Computed values

When Cu2InBSe4 (I-4) is calculated with DFT (r2SCAN), the upper limit of the phonon spectrum is 547 cm-1, the ωLO,max at Γ is 531 cm-1, the mean vibrational frequency is 192 cm-1, the θD (from mean phonon frequency) is 369 K, the largest phonon DOS gap is 254 cm-1 and the ZPVE is 35.8 meV atom⁻¹.
We ran DFT (r2SCAN) on RhPTe (Pbca) and found that its upper limit of the phonon spectrum is 405 cm-1, its ωLO,max at Γ is 405 cm-1, its mean vibrational frequency is 223 cm-1, its θD (from mean phonon frequency) is 427 K, its largest phonon DOS gap is 89 cm-1 and its ZPVE is 41.4 meV atom⁻¹.
When Sr2NiRhO6 (I4/m) is calculated with r2SCAN+U, the upper limit of the phonon spectrum is 710 cm-1, the mean vibrational frequency is 307 cm-1, the θD (from mean phonon frequency) is 588 K, the largest phonon DOS gap is 77 cm-1, the ZPVE is 57.0 meV atom⁻¹ and the specific isochoric heat capacity cv at T = 298 K is 0.468 J/(g K).
We ran r2SCAN+rVV10 on Rb2HgSnTe4 (I-42m) and found that its upper limit of the phonon spectrum is 196 cm-1, its ωLO,max at Γ is 196 cm-1, its mean vibrational frequency is 86 cm-1, its θD (from mean phonon frequency) is 166 K, its largest phonon DOS gap is 41 cm-1 and its ZPVE is 16.1 meV atom⁻¹.
We ran DFT (r2SCAN) on BaCdAs2O7 (P-1) and found that its upper limit of the phonon spectrum is 929 cm-1, its ωLO,max at Γ is 929 cm-1, its mean vibrational frequency is 361 cm-1, its θD (from mean phonon frequency) is 692 K, its largest phonon DOS gap is 183 cm-1 and its ZPVE is 67.1 meV atom⁻¹.
We ran DFT (r2SCAN) on Sr2Zr7O16 (R-3) and found that its upper limit of the phonon spectrum is 777 cm-1, its mean vibrational frequency is 351 cm-1, its θD (from mean phonon frequency) is 673 K, its largest phonon DOS gap is 27 cm-1, its ZPVE is 65.2 meV atom⁻¹ and its specific isochoric heat capacity cv at T = 298 K is 0.451 J/(g K).
When lanthanum copper oxysulfide (P4/nmm) is calculated with DFT (r2SCAN), the upper limit of the phonon spectrum is 561 cm-1, the ωLO,max at Γ is 561 cm-1, the mean vibrational frequency is 207 cm-1, the θD (from mean phonon frequency) is 397 K, the largest phonon DOS gap is 0 cm-1 and the ZPVE is 38.5 meV atom⁻¹.
We ran DFT (r2SCAN) on BaBOF3 (P21/c) and found that its upper limit of the phonon spectrum is 1236 cm-1, its mean vibrational frequency is 413 cm-1, its θD (from mean phonon frequency) is 792 K, its largest phonon DOS gap is 56 cm-1, its ZPVE is 76.8 meV atom⁻¹ and its specific isochoric heat capacity cv at T = 298 K is 0.485 J/(g K).
When Y3SbO7 (P-1) is calculated with DFT (r2SCAN), the upper limit of the phonon spectrum is 783 cm-1, the mean vibrational frequency is 348 cm-1, the θD (from mean phonon frequency) is 667 K, the largest phonon DOS gap is 0 cm-1, the ZPVE is 64.7 meV atom⁻¹ and the specific isochoric heat capacity cv at T = 298 K is 0.425 J/(g K).
We ran DFT (r2SCAN) on BaNb2O6 (C2/m) and found that its upper limit of the phonon spectrum is 882 cm-1, its ωLO,max at Γ is 882 cm-1, its mean vibrational frequency is 350 cm-1, its θD (from mean phonon frequency) is 671 K, its largest phonon DOS gap is 0 cm-1 and its ZPVE is 65.0 meV atom⁻¹.
When YbCoGa5 (P4/mmm) is calculated with DFT (r2SCAN), the upper limit of the phonon spectrum is 257 cm-1, the mean vibrational frequency is 151 cm-1, the θD (from mean phonon frequency) is 290 K, the largest phonon DOS gap is 0 cm-1, the ZPVE is 28.1 meV atom⁻¹ and the specific isochoric heat capacity cv at T = 298 K is 0.286 J/(g K).
We ran r2SCAN+rVV10 on Y2Te5O13 (P-1) and found that its upper limit of the phonon spectrum is 844 cm-1, its ωLO,max at Γ is 844 cm-1, its mean vibrational frequency is 332 cm-1, its θD (from mean phonon frequency) is 636 K, its largest phonon DOS gap is 52 cm-1 and its ZPVE is 61.7 meV atom⁻¹.
We ran r2SCAN+rVV10 on InSbTe2 (R3m) (remark: may be too low, without LO-TO splitting) and found that its upper limit of the phonon spectrum is 159 cm-1.
When Ca2AlTiSi2O9F (P1) is calculated with DFT (r2SCAN), the upper limit of the phonon spectrum is 1044 cm-1, the ωLO,max at Γ is 1029 cm-1, the mean vibrational frequency is 450 cm-1, the θD (from mean phonon frequency) is 863 K, the largest phonon DOS gap is 177 cm-1 and the ZPVE is 83.6 meV atom⁻¹.
We ran DFT (r2SCAN) on CdSiN2 (I-42d) and found that its upper limit of the phonon spectrum is 1004 cm-1, its ωLO,max at Γ is 1004 cm-1, its mean vibrational frequency is 465 cm-1, its θD (from mean phonon frequency) is 892 K, its largest phonon DOS gap is 119 cm-1 and its ZPVE is 86.5 meV atom⁻¹.
We ran DFT (r2SCAN) on B2SO6 (Ibam) and found that its upper limit of the phonon spectrum is 1470 cm-1, its ωLO,max at Γ is 1470 cm-1, its mean vibrational frequency is 638 cm-1, its θD (from mean phonon frequency) is 1224 K, its largest phonon DOS gap is 81 cm-1 and its ZPVE is 118.6 meV atom⁻¹.
When HgCr2S4 (Fd-3m) is calculated with DFT (r2SCAN), the upper limit of the phonon spectrum is 384 cm-1, the mean vibrational frequency is 231 cm-1, the θD (from mean phonon frequency) is 444 K, the largest phonon DOS gap is 0 cm-1, the ZPVE is 43.0 meV atom⁻¹ and the specific isochoric heat capacity cv at T = 298 K is 0.358 J/(g K). Measurements on it find a Debye temperature of 240 K (calorimetric, low-temperature specific heat).
We ran DFT (r2SCAN) on AgPS2 (R-3) and found that its upper limit of the phonon spectrum is 495 cm-1, its ωLO,max at Γ is 487 cm-1, its mean vibrational frequency is 208 cm-1, its θD (from mean phonon frequency) is 399 K, its largest phonon DOS gap is 59 cm-1 and its ZPVE is 38.6 meV atom⁻¹.
We ran r2SCAN+U on BiNi2BP2O10 (P21/m) and found that its upper limit of the phonon spectrum is 1186 cm-1, its ωLO,max at Γ is 1186 cm-1, its mean vibrational frequency is 496 cm-1, its θD (from mean phonon frequency) is 951 K, its largest phonon DOS gap is 96 cm-1 and its ZPVE is 92.2 meV atom⁻¹.
We ran DFT (r2SCAN) on thallium chlorate (R3m) and found that its upper limit of the phonon spectrum is 994 cm-1, its ωLO,max at Γ is 994 cm-1, its mean vibrational frequency is 341 cm-1, its θD (from mean phonon frequency) is 654 K, its largest phonon DOS gap is 312 cm-1 and its ZPVE is 63.4 meV atom⁻¹.
We ran DFT (r2SCAN) on Dy2W3O12 (C2/c) and found that its upper limit of the phonon spectrum is 975 cm-1, its ωLO,max at Γ is 975 cm-1, its mean vibrational frequency is 384 cm-1, its θD (from mean phonon frequency) is 736 K, its largest phonon DOS gap is 120 cm-1 and its ZPVE is 71.4 meV atom⁻¹.
We ran DFT (r2SCAN) on BiPt3O8 (P63mc) (remark: may be too low, without LO-TO splitting) and found that its upper limit of the phonon spectrum is 613 cm-1.
We ran r2SCAN+rVV10 on CuIn3Sb2Te2 (P-4m2) (remark: may be too low, without LO-TO splitting) and found that its upper limit of the phonon spectrum is 194 cm-1.
We ran DFT (r2SCAN) on Li(O2)4 (R-3m) (remark: may be too low, without LO-TO splitting) and found that its upper limit of the phonon spectrum is 1580 cm-1.
When DyPS4 (I41/acd) is calculated with DFT (r2SCAN), the upper limit of the phonon spectrum is 604 cm-1, the ωLO,max at Γ is 603 cm-1, the mean vibrational frequency is 251 cm-1, the θD (from mean phonon frequency) is 481 K, the largest phonon DOS gap is 123 cm-1 and the ZPVE is 46.6 meV atom⁻¹.
When ZrP2S7 (Fddd) is calculated with r2SCAN+rVV10, the upper limit of the phonon spectrum is 641 cm-1, the ωLO,max at Γ is 640 cm-1, the mean vibrational frequency is 278 cm-1, the θD (from mean phonon frequency) is 533 K, the largest phonon DOS gap is 70 cm-1 and the ZPVE is 51.7 meV atom⁻¹.
We ran DFT (r2SCAN) on LuY15O24 (C2) and found that its upper limit of the phonon spectrum is 621 cm-1, its ωLO,max at Γ is 621 cm-1, its mean vibrational frequency is 320 cm-1, its θD (from mean phonon frequency) is 614 K, its largest phonon DOS gap is 30 cm-1 and its ZPVE is 59.5 meV atom⁻¹.
We ran DFT (r2SCAN) on Bi(SeO3)Cl (Pnma) and found that its upper limit of the phonon spectrum is 833 cm-1, its mean vibrational frequency is 285 cm-1, its θD (from mean phonon frequency) is 547 K, its largest phonon DOS gap is 88 cm-1, its ZPVE is 53.0 meV atom⁻¹ and its specific isochoric heat capacity cv at T = 298 K is 0.331 J/(g K).
We ran DFT (r2SCAN) on GeNb2O6 (R3m) and found that its upper limit of the phonon spectrum is 962 cm-1, its ωLO,max at Γ is 956 cm-1, its mean vibrational frequency is 347 cm-1, its θD (from mean phonon frequency) is 665 K, its largest phonon DOS gap is 93 cm-1 and its ZPVE is 64.5 meV atom⁻¹.
We ran DFT (r2SCAN) on Ga4Al2O9 (P-3c1) and found that its upper limit of the phonon spectrum is 780 cm-1, its ωLO,max at Γ is 780 cm-1, its mean vibrational frequency is 424 cm-1, its θD (from mean phonon frequency) is 813 K, its largest phonon DOS gap is 0 cm-1 and its ZPVE is 78.8 meV atom⁻¹.
When TlBe2(BO3)F2 (R32) is calculated with DFT (r2SCAN), the upper limit of the phonon spectrum is 1412 cm-1, the ωLO,max at Γ is 1384 cm-1, the mean vibrational frequency is 512 cm-1, the θD (from mean phonon frequency) is 982 K, the largest phonon DOS gap is 236 cm-1 and the ZPVE is 95.2 meV atom⁻¹.
We ran DFT (r2SCAN) on Rb3AuSi4 (Pmmn) and found that its upper limit of the phonon spectrum is 468 cm-1, its mean vibrational frequency is 160 cm-1, its θD (from mean phonon frequency) is 308 K, its largest phonon DOS gap is 93 cm-1, its ZPVE is 29.8 meV atom⁻¹ and its specific isochoric heat capacity cv at T = 298 K is 0.327 J/(g K).